{"formula": "sillenite-type Bi12TiO20", "xc": "DFT-HSE06", "calculated band gap [eV]": 3.63, "experiment": "band gap 3.1 eV (sillenite, single crystal)"}
{"formula": "rhombohedral YGeTe3", "sg": "R-3", "xc": "DFT-r2SCAN", "calculated band gap [eV]": 1.11}
{"formula": "monoclinic BaGeSe2", "sg": "Cc", "xc": "DFT-HSE06", "calculated band gap [eV]": 2.32}
{"formula": "triclinic TiMo6S8", "sg": "P1", "xc": "DFT-HSE06", "calculated band gap [eV]": 0.78}
{"formula": "monoclinic Cs2Cr3Hf4Si3O24", "sg": "C2", "xc": "DFT-HSE06", "calculated band gap [eV]": 2.74}
{"formula": "triclinic Fe6As4O15", "sg": "P-1", "xc": "DFT-HSE06", "calculated band gap [eV]": 2.62}
{"formula": "trigonal ordered Ga0.25Al0.75N", "sg": "P3m1", "xc": "DFT-HSE06", "calculated band gap [eV]": 4.74, "experiment": "Ga0.25Al0.75N (alloy, P63mc): band gap 5.2 eV (film, doped, 295 K, photoluminescence)"}
{"formula": "BaSnN2", "sg": "R-3m", "xc": "r2SCAN+rVV10", "calculated band gap [eV]": 1.07}
{"formula": "Ni2ZnGa", "sg": "Pmm2", "xc": "DFT-r2SCAN", "calculated band gap [eV]": 0.00}
{"formula": "Al2Te3", "sg": "P31", "xc": "DFT-HSE06", "calculated band gap [eV]": 2.13, "experiment": "Al2Te3 (phase not stated): band gap 2.5 eV"}
{"formula": "monoclinic Na2PdV2O7", "sg": "C2/c", "xc": "DFT-HSE06", "calculated band gap [eV]": 2.59}
{"formula": "orthorhombic Ba7Ru2O12", "sg": "P21212", "xc": "DFT-HSE06", "calculated band gap [eV]": 2.82}